formula	space group	system	functional	remark	result	expt.
ordered RaSr0.5Ca0.5Br4	C2/m	ε_[010] = +3%, uniaxial	HISS	-	calculated electronic band gap 5.58 eV	-
AlTe	R-3m	initial space group C2/m	r²SCAN+rVV10	-	average volume per atom 31.4 Å³/atom	-
Au2ZnGeS4	I-42m	-	rev-vdW-DF2	without LO-TO splitting	highest phonon wavenumber at q = 0 (without LO–TO splitting) 328 cm-1	-
CoB	P63/mmc	-	PBEsol	-	average volume per atom 7.9 Å³/atom	CoB (Pnma): volume 7.86 Å³/atom (diffraction)
NiIn	P6/mmm	on the lattice of CuIn	PBEsol+DMFT	-	maximum PM-phase persistent d-shell moment 0.075 Bohr magnetons; largest instantaneous d-shell moment m_inst 0.996 Bohr magnetons; ratio of the quasiparticle effective mass to the band mass 1.369	-
MgBaGeSe4	P4/nbm	-	r2SCAN	-	ΔE_f -1.31 eV per atom	-
In4NAs2Sb	I-4	-	SevenNet-l3i5+D3(BJ) (machine-learned potential)	-	average volume per atom 25.6 Å³/atom	-
Cu4Zn2Pt	I4/mmm	-	PBEsol	-	C33 213.3 GPa; C44 87.71 GPa; isotropic Poisson ratio (VRH) 0.307; aggregate compressional wave velocity V_P 4.860 km s⁻¹; polycrystalline shear wave velocity 2.564 km s⁻¹; elastic-constant Debye temperature T_D 356.3 K	-